Computed values

[DFT-PBE] chalcopyrite AgGaSe2 (110), slab thickness = 8.4 Å: theoretical band gap = 1.45 eV; vs expt.: bulk AgGaSe2 (chalcopyrite, I-42d): band gap 1.8 eV (298 K)
[DFT-PBEsol] Si2CGe (R3m), (11-20) surface, 10.0 Å film: surface energy = 0.55 J/m²
[SCAN] rhombohedral Cd5STe4 (11-20) (R3m), slab thickness = 6.9 Å: ionization energy = 5.61 eV
[DFT-PBEsol] orthorhombic Co3Cu2AgSn2 (Pmm2): magnetic moment = 0.38 μB per atom
[MACE-MPA-0 (machine-learned potential)] body-centered cubic Mo (110), slab thickness = 11.2 Å: surface energy = 2.77 J/m²; vs expt.: Mo (bcc, Im-3m): mean surface energy 2.2 J/m²
[SevenNet-0+D3(BJ) (machine-learned potential)] rhombohedral Li2TaSbO6 (R3), neutral vacant antimony site (Va_Sb), 40-atom cell, chemical potentials of the pure elements: formation energy = 12.65 eV
[DFT (LDA)] monoclinic InGaSe2 (Pm), sheet, 2L: theoretical smallest direct gap = 1.161 eV
[DFT-PBEsol] trigonal Ga3PAsSb (P3m1), neutral vacant gallium site (Va_Ga) (next to 3 P and 1 Sb), calculated in a cell of 24 atoms: density of states within about 0.4 eV of the Fermi level = 0.146 states/eV per atom
[DFT-PBEsol] willemite-II Si3N4, carbon replacing nitrogen (C_N), 12.5% C substitution: lattice constant a = 6.524 Å, mean distance from the doped site to its 3 nearest neighbours = 1.821 Å, change in volume per atom = 2.236 %
[DFT-PBE] hexagonal NaLiHg (P-6m2): density of states within about 0.4 eV of the Fermi level = 0.462 states/eV per atom
[DFT-PBEsol] monoclinic Na8CdSb3 (Cm), pair in the middle configuration (remark: doubtful): interaction energy of the pair (negative for attraction) = -0.112 eV
[DFT (r2SCAN)] In4Ga2P3As3 (Cm): theoretical band gap = 0.77 eV
[DFT-PBEsol] Ni2GeSi (P21/m) (remark: doubtful: it includes the strain energy of another functional's geometry): formation energy = -0.47 eV per atom
[DFT-PBE] Zr6CoAlGa (P-6) (remark: doubtful: it includes the strain energy of another functional's geometry): energy of mixing from Zr6CoAl2 and Zr6CoGa2 in the P-62m structure = -0.189 meV/atom
[r2SCAN+D3(BJ)-ATM] tetragonal ThGaSi (100) (I-4m2), slab thickness = 8.3 Å: surface energy = 1.41 J/m²
[SevenNet-l3i5+D3(BJ) (machine-learned potential)] tetragonal Hf2ZrTiO8 (P-42m), neutral zirconium antisite on the hafnium site (Zr_Hf), 24-atom cell, chemical potentials of the pure elements: formation energy = 0.61 eV
[rev-vdW-DF2] trigonal TaWS2Se2 (P3m1): density of states within about 0.4 eV of the Fermi level = 0.352 states/eV per atom
[PBE+D3(BJ)] trigonal ZrPI (P3m1), sheet, 1 monolayer: mean distance to the nearest neighbour = 2.700 Å, height between the outermost atoms = 3.283 Å, lattice constant a = 3.854 Å
[WC] trigonal ScCu2InO4 (11-20) (P-3m1), slab thickness = 4.8 Å: electron affinity = 3.63 eV
[DFT (LDA)] Al4Sb2AsP (P-42m) (remark: doubtful: it includes the strain energy of another functional's geometry): energy of mixing from Al4As3P and Al4Sb3P in the P-43m structure = 19.31 meV/atom
[DFT (LDA)] Re2S3Se (Pm), P substituting for Se, 1 in 4 (remark: doubtful: it includes the strain energy of another functional's geometry): substitution energy = 0.11 eV
[PET-OMat-S (machine-learned potential)] monoclinic Ba2MnO3 (C2/c) (remark: not the ground state): volume = 19.0 Å³ per atom; vs expt.: Ba2MnO3 (Cc): volume 17.88 Å³/atom (diffraction)
[DFT (r2SCAN)] wurtzite InAs (10-10) (P63mc), slab thickness = 14.9 Å: ionization energy = 5.08 eV; vs expt.: InAs (F-43m): ionisation energy 5.31 eV (photothreshold)
[DFT-PBE] TiSiC2 (P63mc): lattice constant a = 3.192 Å, lattice constant c = 10.73 Å, density = 3.507 g/cm³, mean distance to the nearest neighbour = 1.940 Å, shortest distance between two atoms = 1.912 Å